First-principles data

cubic Mg$_3$SrTe$_5$Zn (P2$_1$3) by r2SCAN+rVV10 => volume 32.5 Å³/atom
rhombohedral Cl$_8$In$_2$V$_3$ (R$\bar{3}$m) by r2SCAN+rVV10 => volume 26.4 Å³/atom
layered perovskite O$_4$RuSr$_2$ by r2SCAN => volume 13.7 Å³/atom; vs experiment: volume = 13.60 Å³/atom (diffraction)
orthorhombic GeNi$_2$Sn (Pmmn) by r2SCAN => volume 15.3 Å³/atom
orthorhombic In$_{32}$S$_{31}$Sb$_2$Te$_{15}$ (Pmm2) by HSEsol => volume 31.5 Å³/atom
trigonal AlCsCu$_5$Ge$_2$Ni (P3m1) by r2SCAN => volume 17.5 Å³/atom
orthorhombic AuHf$_3$InOs$_2$ (Cmmm) by revTPSS => volume 18.2 Å³/atom
IrNb3Mo2Te8 (P1) by r2SCAN+rVV10 => volume 26.5 Å³/atom
cubic Co$_3$Ni$_2$ (P4$_1$32) by r2SCAN => volume 10.9 Å³/atom
V2O5 (P4/n) by r2SCAN => volume 12.6 Å³/atom; vs experiment: V2O5 (Pmmn): volume = 12.91 Å³/atom (diffraction)
hexagonal Si$_2$Sr (P6/mmm) by r2SCAN => volume 22.8 Å³/atom; vs experiment: Si2Sr (P4132): volume = 23.26 Å³/atom (diffraction)
orthorhombic Cl$_4$GeRb$_2$ (Pnma), no spin by r2SCAN+rVV10 => volume 30.1 Å³/atom
Sc2In2Ta2N3 (P-3m1) by r2SCAN => volume 14.2 Å³/atom
rhombohedral B$_2$Ir$_5$Y$_2$ (R$\bar{3}$m) by r2SCAN => volume 15.0 Å³/atom
tetragonal N$_{21}$Y$_{17}$Zr$_2$ (P4/mmm) by r2SCAN => volume 14.7 Å³/atom
trigonal HfI$_{18}$Mg$_3$Sn$_4$ (P3) by HSE06 => volume 44.8 Å³/atom
tetragonal AlFeW$_9$ (P4/nmm) by r2SCAN => volume 15.4 Å³/atom
rhombohedral NiO$_3$Sn (R32) by HSE06 => volume 11.1 Å³/atom
HfNb2C3 (P-3m1) by r2SCAN => volume 11.6 Å³/atom
PdTi4Te8 (P3m1) by r2SCAN => volume 27.3 Å³/atom
rhombohedral Cl$_6$HfLi$_2$ (R$\bar{3}$) by r2SCAN+D4 => volume 22.7 Å³/atom
orthorhombic AsIn$_2$O$_8$V (Pmma) by r2SCAN => volume 13.3 Å³/atom
CuPt-ordered InGaP2 (R3m) by r2SCANh => volume 22.8 Å³/atom
rhombohedral As$_{24}$Co$_7$Cr (R$\bar{3}$) by r2SCAN => volume 17.6 Å³/atom
L12 Fe$_3$Ge by r2SCAN => volume 12.3 Å³/atom; vs experiment: Fe3Ge (P63/mmc): volume = 12.21 Å³/atom (diffraction)
monoclinic La$_4$O$_{28}$Rb$_4$Ta$_7$Tc (Cm) by r2SCANh => volume 15.2 Å³/atom
monoclinic Na$_6$O$_8$V (P2$_1$/m) by HSE06 => volume 14.3 Å³/atom
cubic Ba$_2$CeO$_6$Pt (Fm$\bar{3}$m) by r2SCAN+U => volume 15.0 Å³/atom; vs experiment: volume = 14.86 Å³/atom (diffraction)
hexagonal Ag$_2$AsBa$_2$Ge (P$\bar{6}$m2) by r2SCAN => volume 28.5 Å³/atom
rhombohedral Cl$_6$LiNaTi (R$\bar{3}$) by r2SCAN+rVV10 => volume 22.2 Å³/atom
triclinic MnO$_{32}$Sr$_7$TaW$_7$ (P1) by r2SCAN+U+rVV10 => volume 13.9 Å³/atom
rhombohedral C$_{14}$Sc$_3$V$_{13}$ (R32) by r2SCAN => volume 10.1 Å³/atom